DFT results

Formula, Space group, System, Theory, Remark, max. atomic spin moment m_s [μB], experiment
Mg3 Pr1, #225, -, SCAN, not the ground state, 2.199, -
Al1 P1 S4, #23, "I on the S site, with 4.17% iodine", rev-vdW-DF2, -, 0.208, -
D03 Fe3Si, -, "(110) slab, thickness t = 5.9 Å", DFT (PBE), -, 2.643, -
Ge1 N4 Si2, #6, "neutral Ge vacancy defect (site 2 of 2), supercell size: 28 atoms", DFT (PBE), doubtful, 0.348, -
Sn2RhVTe6, -, sheet, HSE06 hybrid DFT, -, 2.009, -
Cr1 Si1 Te3, #148, "isolated sheet, 2L", r2SCAN+D3(BJ), -, 3.320, -
Nb1 Ni1 O4, #13, "(001) slab, thickness t = 5.0 Å", optB88-vdW, -, 0.709, -
rutile MnF2, -, "(001) slab, thickness t = 6.6 Å", DFT (PBEsol), "not the ground state; doubtful: differences from other cells or methods may come from unequal k-meshes, smearings or other settings", 3.979, -
Bi1 Li2 Nb1 O6, #146, "Ti on the Bi site, 1 out of 4", PBE+U, -, 0.106, -
Er1 Li1 O2, #141, "(001) slab, thickness t = 5.2 Å", DFT (PBE), -, 2.849, -
ReAg2Cl6, R-3, "sheet, 2 layers", rev-vdW-DF2, -, 2.271, -
O4 Ti1 V1, #31, "(100) slab, thickness t = 3.7 Å", DFT (PBEsol), -, 0.554, -
Ag1 Cr1 Se1 Te1, #160, "(11-20) slab, thickness t = 7.5 Å", DFT-LDA, -, 2.826, -
Mn1 S3 Sb1, #148, -, r2SCAN+rVV10, -, 3.018, -
O4 Ru1 Ti1, #65, -, HSE06 hybrid DFT, -, 1.212, -
Ir1 Mo1 O4, #14, -, DFT (PBEsol), doubtful, 0.878, -
H8 Hf1 V2 Zr1, #166, -, DFT (PBE), doubtful, 1.187, -
Cu1 Mg1 O3, #148, "(0001) slab, thickness t = 4.6 Å", r2SCAN meta-GGA, -, 0.533, -
Co1 Fe4, #166, "(0001) slab, thickness t = 12.3 Å", DFT (PBE), -, 2.846, -
Cl1 Rb1, #65, "S on the Cl site, -1.2% (110) epitaxial strain, dopant fraction 1/16", DFT (PBEsol), doubtful, 0.762, -
Co1 Fe1, #221, -, PW91, -, 2.715, "ordered moment = 3 μB (B2, for Fe, ordered alloy, approximate value, polarised neutron diffraction)"
BIBO (BiB3O6), -, "Sn on the B site (3-fold site), 1 out of 12", r2SCAN meta-GGA, doubtful, 0.086, -
Cl1 Cs2 P1 Ti1, #187, -, HSE06 hybrid DFT, -, 1.304, -
Co1 F4 Li1, #14, -, r2SCAN+rVV10, not the ground state, 3.055, "ordered moment = 3.62 μB (for Co, 2 K, neutron powder diffraction)"
C1 In2 S1, #156, "Ti on the In site (4-fold site), biaxially strained by +1% in the ordered crystal's own (0001) plane, 1 out of 18", r2SCAN meta-GGA, -, 0.539, -
NiAs-type CrTe, P63/mmc, "(11-20) surface, 4.0 Å film", DFT (PBE), -, 4.298, -
Cr1 Nb1 O4, #109, -, DFT (PBE), -, 2.941, -
Na2PdC2, P-3m1, "neutral Pd-on-Na antisite, under -2% of biaxial strain in the (0001) plane (on the ordered crystal's own axes), 30-atom cell", DFT (PBEsol), -, 0.289, -
Cr1 P2 Se8 V1, #5, "isolated sheet, 2L", r2SCAN+rVV10, -, 2.912, -
Bi2 Mn1 Se2 Te2, #160, "isolated sheet, 2L", DFT-LDA, -, 4.604, -
Si, C2/m, "neutral Si vacancy (site 4 of 4), 48-atom cell", HSE06 hybrid DFT, -, 0.039, -
O2 Ti1, -, "(110)-cut slab, approximately 10 Å thick, with Se on the outermost O sites", DFT (PBE), -, 0.335, -